{"formula": "monoclinic GaAl2N3", "sg": "Cc, #9", "xc": "HISS", "calculated minimum direct band gap [eV]": 5.353, "experiment": "GaAl2N3 (alloy, P63mc): band gap = 4.87 eV (film, optical transmittance and reflectance)"}
{"formula": "tetragonal Cs2AgCl7", "sg": "I4/mmm, #139", "case": "uniaxial strain ∥ [001]: +2.4%", "xc": "DFT (r2SCAN)", "calculated minimum direct band gap [eV]": 1.134}